At the GFN1-xTB (tight binding) level, SiC [P6_3/mmc, no. 194] shows a volume per atom of 10 Å^3/atom. When SiC (R3m) is measured, the volume is 10.33 Å³/atom (diffraction).
According to SevenNet-l3i5+D3(BJ) (machine-learned potential), AgBiO2 [P2_1/m, no. 11] has a volume per atom of 18 Å^3/atom.
According to SevenNet-l3i5 (machine-learned potential), ZnTe [P6_3mc, no. 186] has a volume per atom of 30 Å^3/atom. As measured, ZnTe (F-43m) has a volume of 28.08 Å³/atom (diffraction).
According to MACE-MPA-0 (machine-learned potential), BaCu [P6_3/mmc, no. 194] has a volume per atom of 37 Å^3/atom.
At the DFT (LDA) level, ZrPdS4 [P2/m, no. 10] shows a volume per atom of 19 Å^3/atom.
At the DFT-PBEsol level, Sn2SiGeO8 [Pmmm] (+1% biaxial strain in the (001) plane) shows a volume per atom of 11 Å^3/atom.
At the DFT-PBEsol level, HfZrWMo3 [R3m, no. 160] ((0001) in-plane biaxial strain of -1.5%) shows a volume per atom of 17 Å^3/atom.
At the PET-MAD-S 1.6 (machine-learned potential) level, Sc2CS [R3m] shows a volume per atom of 20 Å^3/atom.
At the DFT-PBEsol level, B2AsSb [P3m1] shows a volume per atom of 16 Å^3/atom.
According to MACE-MPA-0 (machine-learned potential), In2Al4PAs5 [Cm, no. 8] has a volume per atom of 25 Å^3/atom.
According to PET-OMat-S (machine-learned potential), CoNi3 [R-3m, no. 166] (ε_[0001] = -1%, uniaxial) has a volume per atom of 11 Å^3/atom.
According to DFT-PBE, ScTaO4 [I-4m2, no. 119] has a volume per atom of 13 Å^3/atom.
At the GFN1-xTB (tight binding) level, Ge2SiC [P-6m2] (at 2 GPa) shows a volume per atom of 17 Å^3/atom.
According to DFT-PBE, NaFeF3 [Cmcm, no. 63] has a volume per atom of 12 Å^3/atom. Experimentally, it has a volume of 11.95 Å³/atom (300 K, diffraction).
According to SevenNet-l3i5 (machine-learned potential), B20 FeSi ((001) in-plane biaxial strain of -0.8%) has a volume per atom of 11 Å^3/atom.
At the PET-OMat-S (machine-learned potential) level, ZrTiTa2Si2 [Amm2, no. 38] (at p = 6 GPa) shows a volume per atom of 16 Å^3/atom.
At the DFT-r2SCAN level, B2 IrAl [Pm-3m, no. 221] (at p = 8 GPa) shows a volume per atom of 13 Å^3/atom.
According to DFT-PBEsol, ordered Hf0.5Zr0.5O2 [P2_1/m, no. 11] ((001) in-plane biaxial strain of +1.6%) has a volume per atom of 11 Å^3/atom.
According to DFT-PBE, Sr2Mn2Pb [Pbam] has a volume per atom of 29 Å^3/atom.
At the DFT-PBE level, TaW6Mo [P2/m, no. 10] ((001) in-plane biaxial strain of +1%) shows a volume per atom of 16 Å^3/atom.
According to GFN1-xTB (tight binding), Ti4CN3 [R-3m, no. 166] ((0001) in-plane biaxial strain of -1.5%) has a volume per atom of 9 Å^3/atom.
According to DFT-PBEsol, cubic Cs3AlF6 [Fm-3m] (-0.5% uniaxial strain along [110]) has a volume per atom of 20 Å^3/atom. Experimentally, unstrained Cs3AlF6 (Fm-3m) has a volume of 20.26 Å³/atom (diffraction).
At the PET-OMAD-S (machine-learned potential) level, GeSc2SeTe3 [Imm2] shows a volume per atom of 27 Å^3/atom.
According to SevenNet-0 (machine-learned potential), Sc2GaN3 [P-3m1, no. 164] has a volume per atom of 11 Å^3/atom.